Computed values

Compound, Space group, Case, Theory, Remark, Result, expt.
LaBr2, #194, -, GGA-PBE, -, mean atomic volume 39 Å3/atom, volume = 33.71 Å³/atom (diffraction)
BaHfSe3, Pnma, -, r2SCAN+D3, -, E_f -1.9 eV per atom, -
CuNiCe, #62, -, r2SCAN meta-GGA, -, "maximum on-site magnetic moment 0.46 μ_B; net magnetization 0.13 T; Fermi-level spin polarization magnitude 28 %; lowest energy among non-FM spin configurations, referenced to FM 6 meV per magnetic atom", -
LaB2O4Cl, #2, -, r2SCAN meta-GGA, -, calculated Eg 5.0 eV, -
Ba3TiWO8, R3m, -, r2SCAN meta-GGA, -, net magnetic moment μ 0.0 μB per atom, -
Cu3TeS3Cl, #160, -, r2SCAN+rVV10, -, mean atomic volume 20 Å3/atom, volume = 20.25 Å³/atom (diffraction)
NbTa2I7, #139, -, HSE06 hybrid DFT, -, "calculated smallest direct band-gap energy Eg,dir 0.55 eV", -
Co2CrMoB6, #38, NM calculation, GGA-PBE, -, crystallographic density Dx 6.83 g cm⁻³; cohesive energy per atom 6.16 eV per atom; N(EF) 0.49 per eV per atom, -
BiCdO2Cl, Cmcm, -, r2SCAN+rVV10, -, crystallographic density Dx 7.30 g cm⁻³; formation energy with respect to competing phases 62 meV per atom; cohesive energy per atom 3.55 eV per atom, -
Mn3As2, #164, -, r2SCAN meta-GGA, -, net magnetic moment μ 0.0 μB per atom, Mn3As2 (C2/m): saturation moment per atom = 0.1938 μB (magnetometry)
Cr2F5, Cmmm, -, r2SCAN+U, -, crystallographic density Dx 1.37 g cm⁻³; formation energy with respect to competing phases 69 meV per atom, -
GaZn2CuTe4, #82, -, HSE06 hybrid DFT, -, calculated Eg 1.5 eV, -
Na3Rh4Ge4, I-43m, -, r2SCAN meta-GGA, -, E_f -0.5 eV per atom, -
VEu2O4, #139, -, GGA-PBE, -, E_f -2.8 eV per atom, -
MnEuB4, #65, -, r2SCAN meta-GGA, the magnetic order is undecided, net magnetic moment μ 0.0 μB per atom, -
Ni8Co15B6, #225, -, r2SCAN meta-GGA, -, E_f -0.1 eV per atom, -
CsCrH2F2, R3m, -, r2SCAN+rVV10, -, E_f -1.7 eV per atom, -
YLaB4C4, #83, -, r2SCAN meta-GGA, -, mean atomic volume 11 Å3/atom, -
BiPbO2Cl, #123, -, r2SCAN+rVV10, -, E_f -1.5 eV per atom, -
FeRbO2, #46, -, r2SCAN+U, -, "maximum on-site magnetic moment 3.67 μ_B; net magnetization 0.00 T; lowest energy among non-FM spin configurations, referenced to FM -338.2 meV per magnetic atom", "FeRbO2 (Pbca): ordered moment = 3.925 μB (for Fe, neutron powder diffraction)"
NbTiO2, #166, -, GGA-PBE, -, net magnetic moment μ 0.0 μB per atom, -
ZnLi2Si4, #82, -, r2SCAN meta-GGA, without LO-TO splitting, highest optical phonon frequency at Γ 458 1/cm, -
MoWTa2Ba4O12, #141, -, r2SCAN meta-GGA, -, mean atomic volume 14 Å3/atom, -
Fe4CoLiO8, #216, -, r2SCAN+U, -, "maximum on-site magnetic moment 3.92 μ_B; net magnetization 1.27 T; Fermi-level spin polarization magnitude 100 %; lowest energy among non-FM spin configurations, referenced to FM -85.3 meV per magnetic atom", -
WAlO4, #12, -, an optimally tuned hybrid with spin-orbit coupling, -, calculated Eg 2.8 eV, -
Cu2LiF6, #5, -, r2SCAN meta-GGA, -, net magnetic moment μ 0.0 μB per atom, -
ReTi5Si4, #83, -, r2SCAN meta-GGA, -, E_f -0.8 eV per atom, -
MoCeC2, #62, -, r2SCAN meta-GGA, -, mean atomic volume 14 Å3/atom, -
Mn3Tl2Se4, #72, -, r2SCAN meta-GGA, -, mean atomic volume 26 Å3/atom, -
U2B2N, #187, -, r2SCAN meta-GGA, -, mean atomic volume 12 Å3/atom, -
BiAu3I6, R3, -, G0W0 with spin-orbit coupling, -, calculated Eg 2.2 eV, -
La2CoMnO6, R-3, -, r2SCAN+U, -, crystallographic density Dx 6.86 g cm⁻³, -